IrPd3Al4 (R3) by r2SCAN => Ir 5d orbital occupancy per atom 8.2, Ir 5d-band center vs. EF (occupied states) -2.95 eV, Pd 4d orbital occupancy per atom 9.3, Pd 4d-band center vs. EF (occupied states) -3.80 eV, Al 3p orbital occupancy per atom 2.1, Al 3p-band center vs. EF (occupied states) -4.09 eV
La2RhSi3 (Fmmm) by r2SCAN => interband ε2 averaged over 800–2500 nm 27
V2CrGa (Ama2) by r2SCAN => ⟨V_Bader⟩(V) 12.3 Å^3, ⟨V_Bader⟩(Cr) 13.6 Å^3, ⟨V_Bader⟩(Ga) 17.5 Å^3
NaEuAg2In4 (Amm2) by r2SCAN => computed energy gap 0.00 eV
KLiAl2I8 (P-3) by r²SCAN+rVV10 => ⟨q_Bader⟩(K) 0.90 e, ⟨q_Bader⟩(Li) 0.91 e, ⟨q_Bader⟩(Al) 2.19 e, ⟨q_Bader⟩(I) -0.77 e
Cs2Sn3Sb2S10 (P2_1/c) by r²SCAN+rVV10 => me*[010] 0.93 m_e, effective electron mass at 21° to the a* axis 1.3 m_e, effective mass of electrons in the [10−1] direction 2.8 m_e
Ca2Pd12As7 (P-3) by r2SCAN => nearest-neighbour Pd–As distance 2.47 angstrom, nearest-neighbour Ca–As distance 3.14 angstrom
Tl2NiPu3O12 (P-1) by r²SCAN+U => ⟨q_Bader⟩(Tl) 0.86 e, ⟨q_Bader⟩(Ni) 1.45 e, ⟨q_Bader⟩(Pu) 2.77 e, ⟨q_Bader⟩(O) -0.96 e
La3Ni3Sb4 (I-43d) by r2SCAN => real part ε1 of the complex permittivity for 633 nm light 9.9, imaginary part of the dielectric function at 633 nm 14
USbAs (P4/nmm) by r2SCAN => EFG Vzz (Sb) -31.4 ×10²¹ V/m², asymmetry parameter of the electric field gradient at Sb 0.04, magnitude of CQ(Sb) 413 MHz, Sb NQR frequency ν_NQR (highest line) 124 MHz, EFG Vzz (As) 3.67 ×10²¹ V/m², asymmetry parameter of the electric field gradient at As 0.99
Ru(CO)3(BF4)2·3H2O (R-3) by r²SCAN+rVV10 => V/N 10.4 Å3/atom [lab value: volume = 11.03 Å³/atom (diffraction)]
LaFeCo3B (P6/mmm) by r2SCAN => d ln μ/d ln V of the magnetic moment μ 1.58, bulk modulus under hydrostatic loading 147 GPa